[DD-RSH-CAM] H2MoO3Cl2 [No. 31]: calculated widest gap near the Fermi level = 4.508 eV, calculated gap between filled and empty levels = 4.508 eV
[HSE06] barium lanthanum ruthenium oxide (Ba2LaRuO6) [No. 148], ruthenium-site indium, substitution level 1/4 (remark: not the ground state; doubtful: the moment doesn't fit the electron count, so bands are partly filled on this k-mesh): calculated widest gap near the Fermi level = 1.923 eV, calculated gap between filled and empty levels = 0.000 eV, net spin moment of the cell = 8.25 μB, largest spin moment on one atom = 2.034 μB
[PBEsol+U] MgMoO4 (magnesium molybdate) [No. 63]: calculated widest gap near the Fermi level = 4.061 eV, calculated gap between filled and empty levels = 4.061 eV; vs experiment: MgMoO4 (C2/m): band gap = 4.97 eV (single crystal, optical absorption edge)
[PBEsol] Cs2SiS3 [C2/m], neutral Si vacancy, 36-atom cell: calculated widest gap near the Fermi level = 1.633 eV, calculated gap between filled and empty levels = 0.332 eV
[revPBE0] Hg2Zn2STe3 [No. 8], neutral zinc-on-mercury antisite defect (next to 2 S and 2 Te), supercell size: 32 atoms: calculated widest gap near the Fermi level = 1.447 eV, calculated gap between filled and empty levels = 1.447 eV
[PBEsol] Ba3MgTa2O9 (barium magnesium tantalate) [No. 164], tantalum-site niobium, substitution level 1/6: calculated widest gap near the Fermi level = 3.230 eV, calculated gap between filled and empty levels = 3.230 eV
[B1WC] β-B3Si, silicon-site iron (site 1 of 2), substitution level 1/8 (remark: doubtful: the k-points may have missed a band edge, or a crossing of bands): calculated widest gap near the Fermi level = 0.839 eV, calculated gap between filled and empty levels = 0.839 eV; vs experiment: undoped B3Si (Imma): band gap = 2.0 eV (diffuse reflectance)
[DD-r²SCANH] pyrochlore indium disilicate, silicon-site molybdenum, substitution level 1/8: calculated widest gap near the Fermi level = 2.874 eV, calculated gap between filled and empty levels = 2.874 eV, net spin moment of the cell = 2 μB, largest spin moment on one atom = 1.698 μB
[r2SCAN] magnesium cadmium mercury telluride (MgCd6HgTe8) [No. 1], neutral mercury self-interstitial, supercell size: 32 atoms: calculated widest gap near the Fermi level = 0.721 eV, calculated gap between filled and empty levels = 0.721 eV
[PBEsol] ScSeCl, neutral scandium vacancy in a sheet, supercell size: 36 atoms (remark: doubtful: the moment doesn't fit the electron count, so bands are partly filled on this k-mesh): calculated widest gap near the Fermi level = 1.104 eV, calculated gap between filled and empty levels = 0.000 eV
[revTPSS] ordered Mg0.125Zn0.875O [No. 8], neutral zinc vacancy (site 1 of 5), supercell size: 32 atoms (remark: doubtful: the moment doesn't fit the electron count, so bands are partly filled on this k-mesh): calculated widest gap near the Fermi level = 1.025 eV, calculated gap between filled and empty levels = 0.000 eV
[HISS] NaMgCuF6 [P312]: calculated widest gap near the Fermi level = 5.378 eV, calculated gap between filled and empty levels = 5.008 eV, largest spin moment on one atom = 1.349 μB